Task: estimate the PET-MAD-S 1.6 (machine-learned potential) result for rhombohedral MgZnSe2 in No. 160 (-0.75% biaxial strain in the (0001) plane) (remark: without LO-TO splitting).
Answer: maximum zone-center phonon frequency (no LO-TO splitting) 306 cm-1

Q: What does GGA-PBE give for cubic silver oxide (remark: without LO-TO splitting)?
A: The maximum zone-center phonon frequency (no LO-TO splitting) is 514 cm-1.
Experimentally, Ag2O (Pn-3m) has a highest zone-centre phonon of 540 cm⁻¹ (powder, 300 K, far-infrared absorption).

Task: estimate the GGA-PBE result for tetragonal CuAl3 in No. 123 (remark: without LO-TO splitting).
Answer: maximum zone-center phonon frequency (no LO-TO splitting) 283 cm-1

Task: estimate the r2SCAN+D3(BJ)-ATM result for a 2D sheet of ZrTiTe4 (remark: without LO-TO splitting).
Answer: maximum zone-center phonon frequency (no LO-TO splitting) 253 cm-1

Q: What does LDA give for CuAu-ordered InGaSb2 in No. 115 (remark: without LO-TO splitting)?
A: The maximum zone-center phonon frequency (no LO-TO splitting) is 211 cm-1.

Task: estimate the GGA-PBE result for rhombohedral B2NP in No. 160 (+1% biaxial strain in the (0001) plane) (remark: without LO-TO splitting).
Answer: maximum zone-center phonon frequency (no LO-TO splitting) 964 cm-1

Q: What does PET-OMat-S (machine-learned potential) give for orthorhombic W2TiVO8 in No. 71 (remark: not the ground state; doubtful: it relaxed to a cell whose proportions differ from the given one's by over 8%; without LO-TO splitting)?
A: The maximum zone-center phonon frequency (no LO-TO splitting) is 814 cm-1.

Task: estimate the SevenNet-l3i5 (machine-learned potential) result for Co4GeSi3 in P21 (remark: without LO-TO splitting).
Answer: maximum zone-center phonon frequency (no LO-TO splitting) 407 cm-1

Task: estimate the r²SCAN result for a 2D sheet of WSSe (remark: without LO-TO splitting).
Answer: maximum zone-center phonon frequency (no LO-TO splitting) 419 cm-1

Task: estimate the RPBE result for L12 TiPd3 in No. 221 (remark: without LO-TO splitting).
Answer: maximum zone-center phonon frequency (no LO-TO splitting) 199 cm-1

Q: What does PET-OMat-S (machine-learned potential) give for tetragonal Sn4SeTe3 in No. 123 (remark: without LO-TO splitting)?
A: The maximum zone-center phonon frequency (no LO-TO splitting) is 116 cm-1.

Task: estimate the PET-OMat-S (machine-learned potential) result for trigonal CdFe2SiO6 in No. 164 (remark: without LO-TO splitting).
Answer: maximum zone-center phonon frequency (no LO-TO splitting) 757 cm-1